First-principles data

We ran r2SCAN meta-GGA on a CaPtGe2(101) slab (Immm, orthorhombic) and found that its surface energy is 0.98 J/m2.

We ran r2SCAN meta-GGA on CdAsP (I212121, orthorhombic) and found that its mean linear thermal expansion at 300 K in the full quasi-harmonic approximation by r2SCAN is 8.9 10⁻⁶/K, its share of the positive part of the expansion at 300 K that modes with a negative Grüneisen parameter cancel, by r2SCAN is 7 %, its lowest thermal expansion in any direction at 300 K by r2SCAN is 3.6 10⁻⁶/K and its highest thermal expansion in any direction at 300 K by r2SCAN is 14.2 10⁻⁶/K.

When rocksalt nickel(II) oxide is calculated with r2SCAN+U, the energy of formation is -1.23 eV/atom. As measured, it has a formation enthalpy of -244 kJ/mol, or -1.26 eV/atom (298 K).

When LiHC2O2 (P21/c) is calculated with r2SCAN+rVV10, the density is 1.59 g/cm³, the energy above competing phases is 193 meV/atom and the cohesive energy is 5.28 eV/atom.

When SrCu2Sn2 (C2/m, monoclinic) is calculated with r2SCAN meta-GGA, the bulk modulus is 61 GPa.

We ran r2SCAN+rVV10 on YInSe2 (R-3m, rhombohedral) and found that its shear modulus is 25 GPa and its Young's modulus is 63 GPa.

We ran r2SCAN+DMFT at 600 K on olivine Mn2GeS4 and found that its magnetic ions' share of the states at the poorer edge of the gap by DMFT, taken as 0 if there is no gap or a wide band sets it is 9 %.

We ran r2SCAN+rVV10 on HgZn2Te2S (Cmc21, orthorhombic) and found that its density is 6.35 g/cm³, its energy above competing phases is 82 meV/atom and its cohesive energy is 2.49 eV/atom.

When a ZrMn6GaSn5(10-11) slab (P-6m2, hexagonal) is calculated with r2SCAN meta-GGA, the surface energy is 1.04 J/m2.

When LaBi3S6 (P21/m) is calculated with a photovoltaic cell's simulation (drift-diffusion, with HSE06's gap and AMSET on r2SCAN's bands), the cell efficiency under the laser at 520 nm is 29.1 %, the fill factor under the laser at 520 nm is 80 %, the short-circuit current per watt under the laser at 520 nm is 413 mA/W and the open-circuit voltage under the laser at 520 nm is 0.89 V.

When TiFeCoSi (F-43m, cubic) is calculated with r2SCAN meta-GGA, the net moment is 0.00 μB/atom. As measured, it has a saturation moment per atom of 0.3108 μB (magnetometry).

We ran HSE06 hybrid DFT on K2BH4 (P21/m, monoclinic) and found that its computed band gap is 0.00 eV.